formula  space group  system  method  remark  result  experiment
Mg6Se2STe3  P-62m, no. 189  -  LDA  doubtful: it includes the strain energy of another functional's geometry  ΔH_mix relative to Mg2STe (P-6m2) and Mg2SeTe (P-6m2) -0.243 meV atom⁻¹  -
MoNbB4  P6/mmm, no. 191  Hf_Nb, 1 out of 4  WC  -  density of states within about 0.4 eV of the Fermi energy 0.373 states/eV per atom  -
GaAl2In3P3As3  Cm, no. 8  -  PET-OMAD-S (machine-learned potential)  -  atomic volume 24.1 A^3/atom  -
In2Ga2As3Sb  Cm  -  PET-OMAD-S (machine-learned potential)  -  atomic volume 26.8 A^3/atom  -
Nb2C(10-10) surface  P-3m1, no. 164  thickness t = 10.9 Å  LDA  -  vacuum work function 3.53 eV  -
GaInNSb(11-20) surface  P3m1, no. 156  thickness t = 3.9 Å  r2SCAN  -  EA 3.39 eV  -
In2Pt  Fm-3m, no. 225  Pt_In^{×}, periodic cell with 24 atoms  PBEsol  -  density of states within about 0.4 eV of the Fermi energy 0.365 states/eV per atom  -
PtK2Cl4  P4/mmm, no. 123  -  r2SCAN  -  theoretical widest band gap in the vicinity of the Fermi level 2.172 eV; theoretical gap between the highest occupied and lowest unoccupied levels 2.172 eV  -
ordered Mg0.25Cd0.25Zn0.5O  Pm, no. 6  -  PBE  -  a 5.425 Å; lattice constant b 3.362 Å; c lattice constant 5.881 Å  -
HfN  I4/mmm  neutral Hf vacancy, under +0.75% of biaxial strain in the (001) plane, 32-atom cell  r2SCAN  -  density of states within about 0.4 eV of the Fermi energy 0.282 states/eV per atom  -
ordered Cd0.5Zn0.5O(010) surface  Cm, no. 8  thickness t = 6.8 Å  PBEsol  -  EA 5.05 eV  -
beta-GaS  P63/mmc  sheet, 1 layer  HSE06@PBE  -  theoretical minimum direct band gap 3.666 eV  bulk GaS (P63/mmc): smallest direct gap 3.05 eV
Al6PAs3Sb2  P1, no. 1  S_As (site 3 of 3), 1 out of 6  PBE  -  a 4.156 Å; lattice constant b 7.177 Å; c lattice constant 10.88 Å; average distance from the impurity site to the 4 nearest atoms 2.501 Å; volumetric strain based on volume per atom -0.690 %  -
BaSrTiSnO6  I-4  -  SevenNet-l3i5 (machine-learned potential)  -  G_VRH 80.68 GPa; Hill Young's modulus EH 205.4 GPa; highest Γ-point phonon frequency of the simulation cell 756.9 1/cm; Poisson's ratio (Hill) 0.273; vL (polycrystal) 6.561 km/s; transverse elastic wave velocity in the polycrystal 3.665 km/s  -
AlB2N3(010) surface  Cm, no. 8  thickness t = 7.9 Å  HSE06@PBE  -  theoretical energy gap 3.61 eV  -
ordered Sc0.6Al0.4N  R-3m, no. 166  -  PBE  -  theoretical widest band gap in the vicinity of the Fermi level 0.489 eV; theoretical gap between the highest occupied and lowest unoccupied levels 0.489 eV  -
Fe2As  P4/nmm, no. 129  -  PBEsol  -  density of states within about 0.4 eV of the Fermi energy 0.998 states/eV per atom; near-EF spin polarization -54.14 %; largest on-site spin moment 2.174 Bohr magnetons  ordered moment 1.28 μB (for Fe, 290 K, Fe I site)
orthorhombic MoGe2(001) surface  -  thickness t = 12.8 Å  rev-vdW-DF2  -  density of states within about 0.2 eV of the Fermi energy 0.376 states/eV per atom  -
Sc5YN6(010) surface  Cmmm, no. 65  thickness t = 13.6 Å  PBEsol  -  vacuum work function 3.85 eV  -
2H-WTe2  P63/mmc, no. 194  nanosheet, 2-layer stack  PBE  -  valence band maximum below the vacuum level 4.63 eV  -
Cd2Pb3SeTe4(11-20) surface  R-3m, no. 166  thickness t = 6.6 Å  PBEsol  -  E_surf 0.43 J/m²  -
alpha-quartz SiO2  -  -  PBEsol  -  atomic volume 12.9 A^3/atom  volume 13.03 Å³/atom (diffraction)
Ru2TiTa(110) surface  P4/mmm, no. 123  thickness t = 6.5 Å  PBE  -  theoretical energy gap 0.00 eV  -
Bi2Sn3(0001) surface  P-3m1, no. 164  thickness t = 21.0 Å  PBE  -  mean distance to the closest neighbouring atom 3.140 Å; height difference between the highest and lowest nuclei in the film 16.83 Å; minimum distance between any two atoms 3.083 Å  -
delta-TiH2(111) surface  -  thickness t = 10.2 Å  r2SCAN  -  theoretical energy gap 0.00 eV  bulk TiH2 (Fm-3m): band gap 0 eV (metallic, no gap)
BiPbAg2Li4(11-20) surface  R3m, no. 160  thickness t = 4.7 Å  PBE+D3(BJ)  doubtful: it includes the strain energy of another functional's geometry  E_surf 0.86 J/m²  -
Pt3S2Se4  C2/m, no. 12  nanosheet, layer count 1  rev-vdW-DF2  -  theoretical energy gap 1.28 eV  -
GaInO3  Cm, no. 8  V_In^{×} (4-fold site), 30-atom supercell, elemental reference states  LDA  doubtful: it includes the strain energy of another functional's geometry  formation energy 8.84 eV  -
zinc-blende GaP  F-43m, no. 216  V_Ga^{×}, 32-atom supercell, Ga-rich conditions  PBEsol  -  formation energy 4.40 eV  -
ordered PtGe0.5Si0.5  Pmma, no. 51  -  WC  -  density of states within about 0.2 eV of the Fermi energy 0.183 states/eV per atom  -
CoMnGe2(100) surface  C2/m, no. 12  thickness t = 5.5 Å  vdW-DF-cx  -  theoretical energy gap 0.00 eV  -
ordered HgSe0.5Te0.5  R3m, no. 160  Cu_Hg (next to 3 Se and 1 Te), 1 out of 14  MACE-MPA-0+D3(BJ) (machine-learned potential)  -  substitutional energy 0.23 eV  -